Formula & Space group & Case & Method & Remark & Result & experiment \\
\hline
ordered HfW$_{0.5}$Mo$_{1.5}$N$_{3}$ & No. 156 & +1.6% [0001] uniaxial strain, lateral dimensions fixed & r²SCAN & - & density of states N(E) averaged over approximately E$_{F}$ ± 0.4 eV 0.392 states/eV per atom; strain energy per atom 5.821 meV atom⁻¹; tension-positive uniaxial stress 11.20 GPa & - \\
CrVS$_{4}$ & No. 10 & (001) plane strained biaxially by -1.5% & PBE+D3(BJ) & - & density of states N(E) averaged over approximately E$_{F}$ ± 0.4 eV 0.495 states/eV per atom; largest on-site spin moment 1.693 μB; strain energy per atom 3.713 meV atom⁻¹; mean biaxial stress (tension positive) -2.354 GPa & - \\
LiMg$_{6}$MnO$_{8}$ & No. 123 & - & GGA-PBE & - & density of states N(E) averaged over approximately E$_{F}$ ± 0.4 eV 0.037 states/eV per atom; largest on-site spin moment 3.917 μB & - \\
La$_{3}$FeAl$_{2}$O$_{9}$ & No. 123 & uniaxial strain ε = +2% along [001] & GGA-PBEsol & - & density of states N(E) averaged over approximately E$_{F}$ ± 0.4 eV 0.176 states/eV per atom; spin polarisation in the vicinity of the Fermi level -50.70 %; largest on-site spin moment 2.221 μB; strain energy per atom 3.653 meV atom⁻¹; tension-positive uniaxial stress 5.470 GPa & - \\
Cd$_{2}$SbBr & No. 156 & at 8 GPa & PBE+D3(BJ) & - & density of states N(E) averaged over approximately E$_{F}$ ± 0.4 eV 0.216 states/eV per atom & - \\
spinel CuTi$_{2}$S$_{4}$ & - & +2% biaxial (001) strain at constant perpendicular cell length & r²SCAN & doubtful & density of states N(E) averaged over approximately E$_{F}$ ± 0.4 eV 0.476 states/eV per atom & - \\
ordered Mo$_{0.75}$W$_{0.25}$Si$_{2}$ & No. 71 & (010) plane strained biaxially by +1.5% & GGA-PBE & - & density of states N(E) averaged over approximately E$_{F}$ ± 0.4 eV 0.125 states/eV per atom; strain energy per atom 8.549 meV atom⁻¹; mean biaxial stress (tension positive) 6.751 GPa & - \\
ZnCdGeO$_{3}$ & No. 99 & - & LDA & - & density of states N(E) averaged over approximately E$_{F}$ ± 0.4 eV 0.182 states/eV per atom & - \\
CaCdPt$_{5}$Zn$_{5}$ & No. 156 & constrained to the CaCdNi$_{5}$Zn$_{5}$ lattice & GGA-PBEsol & - & density of states N(E) averaged over approximately E$_{F}$ ± 0.4 eV 0.376 states/eV per atom & - \\
Ni$_{3}$B & No. 62 & uniaxial strain ε = +2.4% along [010] & GGA-PBEsol & - & density of states N(E) averaged over approximately E$_{F}$ ± 0.4 eV 0.877 states/eV per atom; strain energy per atom 3.417 meV atom⁻¹; tension-positive uniaxial stress 4.898 GPa & - \\
InAg3O2 & Pmma & - & PBEsol+U & - & density of states N(E) averaged over approximately E$_{F}$ ± 0.4 eV 0.186 states/eV per atom & - \\
Nb2MoRu9 & P4/mmm & at 2 GPa & GGA-PBEsol & - & density of states N(E) averaged over approximately E$_{F}$ ± 0.4 eV 1.030 states/eV per atom & - \\
Mn$_{2}$AgAl & No. 123 & AFM, alternating (001) planes & GGA-PBEsol & - & density of states N(E) averaged over approximately E$_{F}$ ± 0.4 eV 0.747 states/eV per atom; largest on-site spin moment 2.876 μB; total energy relative to the ferromagnetically initialized calculation -8.06 meV per Mn atom & - \\
WVO$_{4}$ & No. 65 & non-spin-polarized & GGA-PBE & - & density of states N(E) averaged over approximately E$_{F}$ ± 0.4 eV 0.624 states/eV per atom; relative energy vs. FM start 133.6 meV per V atom & - \\
Ti2SSe3 & P3m1 & on the lattice of Mo2SSe3 & PBE+D3(BJ) & - & density of states N(E) averaged over approximately E$_{F}$ ± 0.4 eV 0.515 states/eV per atom & - \\
TiTaNb$_{5}$Ru$_{7}$ & No. 38 & - & LDA & - & density of states N(E) averaged over approximately E$_{F}$ ± 0.4 eV 0.863 states/eV per atom & - \\
Hf3CN2 & Cmmm & - & r²SCAN & - & density of states N(E) averaged over approximately E$_{F}$ ± 0.4 eV 0.231 states/eV per atom; energy per atom referenced to the I4/mmm atomic arrangement 0.394 meV atom⁻¹ & - \\
NbMo$_{3}$S$_{8}$ & No. 25 & - & r2SCAN+D3(BJ) & - & density of states N(E) averaged over approximately E$_{F}$ ± 0.4 eV 0.222 states/eV per atom & - \\
Mn$_{5}$Si$_{3}$ & No. 193 & (0001) plane strained biaxially by +3% & GGA-PBEsol & - & density of states N(E) averaged over approximately E$_{F}$ ± 0.4 eV 1.208 states/eV per atom; strain energy per atom 29.68 meV atom⁻¹; mean biaxial stress (tension positive) 14.27 GPa & - \\
HfNb2VO8 & Cmmm & +1.6% uniaxial strain along [001] & r²SCAN & doubtful: the average over energy may be far from the value at the Fermi level itself, and can even change the other way & density of states N(E) averaged over approximately E$_{F}$ ± 0.4 eV 0.200 states/eV per atom & - \\
Nb$_{4}$TaVC$_{2}$N$_{4}$ & No. 8 & uniaxial strain ε = +1% along [100] & GGA-PBEsol & - & density of states N(E) averaged over approximately E$_{F}$ ± 0.4 eV 0.475 states/eV per atom; strain energy per atom 1.449 meV atom⁻¹; tension-positive uniaxial stress 4.480 GPa & - \\
GeFe2O4 & Fd-3m & -1.6% uniaxial strain along [111] & GGA-PBE & - & density of states N(E) averaged over approximately E$_{F}$ ± 0.4 eV 0.482 states/eV per atom; spin polarisation in the vicinity of the Fermi level -98.96 %; largest on-site spin moment 3.586 μB; strain energy per atom 0.973 meV atom⁻¹; tension-positive uniaxial stress -1.836 GPa & unstrained GeFe2O4 (Fd-3m): ordered moment = 4.05 μB (for Fe, 1.8 K, neutron powder diffraction) \\
WCo$_{3}$ & No. 47 & spin-polarized, FM & r²SCAN & - & density of states N(E) averaged over approximately E$_{F}$ ± 0.4 eV 0.873 states/eV per atom; spin polarisation in the vicinity of the Fermi level -27.36 %; largest on-site spin moment 1.782 μB & - \\
Bi & No. 69 & - & PBE+D3 & - & density of states N(E) averaged over approximately E$_{F}$ ± 0.4 eV 0.577 states/eV per atom; highest zone-center phonon frequency of the computed cell 91.95 cm^-1 & - \\